Simulation summary

r²SCAN+D3(BJ) run on MgAl2O4 (space group Cmcm), S substituting for O (next to 2 Al and 2 Mg), 1 in 40 finished: energy of substitution = 6.14 eV
r2SCAN meta-GGA run on La-Rh-Pt-Zn compound La2RhPtZn4 (space group Amm2), neutral La monovacancy (V_{La}) (13-fold site), 32-atom cell finished: average DOS within approximately ±0.4 eV of the Fermi level = 0.457 states/eV per atom
HSE06+D3(BJ) run on HfSSe3Zr (space group P-3m1), neutral antisite S on the Se sublattice (S_{Se}) (site 3 of 3), 48-atom cell finished: calculated width of the largest electronic gap close to E_F = 0.974 eV, calculated E_gap (HOMO-LUMO) = 0.974 eV
MACE-MPA-0 (machine-learned potential) run on TaWN (tantalum tungsten nitride) (space group P31m) (remark: without LO-TO splitting) finished: ω_max(Γ) = 446 1/cm
MACE-MPA-0 (machine-learned potential) run on CoPtCuAl5 (space group P4mm) finished: bulk modulus K = 128 GPa
r²SCAN+D3(BJ)-ATM run on 1T-HfS2 finished: calculated VBM–CBM gap = 1.35 eV [expt.: band gap = 2.0 eV (1T layered)]
HSEsol run on Ca2Pd4AlGe3 (calcium palladium aluminum germanide) (space group P-4m2) finished: average DOS within approximately ±0.4 eV of the Fermi level = 0.404 states/eV per atom
vdW-DF-cx run on Ti3WRu2, (110) film, about 9 Å thick, with Pt for the outermost Ru finished: average DOS within approximately ±0.2 eV of the Fermi level = 0.996 states/eV per atom
r²SCAN+D3(BJ) run on Al4Ga4Se5Te3 (space group P3m1), Cl atom occupying a Se lattice site (Cl_{Se}) (site 2 of 5), 1 in 20 (remark: doubtful) finished: energy of substitution = 0.75 eV
HSE06 hybrid DFT run on Ni-Ga-Al compound Ni6Ga8Al (space group R-3) finished: calculated VBM–CBM gap = 0.00 eV
r2SCAN meta-GGA run on SrBi2Al2O7 (strontium bismuth aluminum oxide) (space group R32), neutral O monovacancy (V_{O}) (2-fold site), 48-atom cell, from the pure elements finished: energy of formation = 6.11 eV
HSE06 hybrid DFT run on Sc3ZrSn2N2 (scandium zirconium tin nitride) (space group P3m1) finished: average DOS within approximately ±0.4 eV of the Fermi level = 0.318 states/eV per atom
r2SCAN meta-GGA run on Nb2Ni7 (space group C2/m), (001) surface, 17.6 Å film finished: work function = 5.08 eV
mBEEF run on S2SeTaTe5Ti3 (space group Pm) (remark: doubtful: it includes the strain energy of another functional's geometry) finished: heat of formation = -0.84 eV per atom
r2SCAN meta-GGA run on Sr2RuRhGe2 (strontium ruthenium rhodium germanide) (space group P-4m2), neutral Ru monovacancy (V_{Ru}), 24-atom cell finished: average outward displacement of the defect's nearest neighbors = -0.070 Å, displacement d_max of the most displaced host atom = 0.127 Å
HSE06 hybrid DFT run on ScOsGe (scandium osmium germanide) (space group P-62m), Si atom occupying a Ge lattice site (Si_{Ge}) (next to 6 Os and 3 Sc), 1 in 9 finished: average DOS within approximately ±0.4 eV of the Fermi level = 0.144 states/eV per atom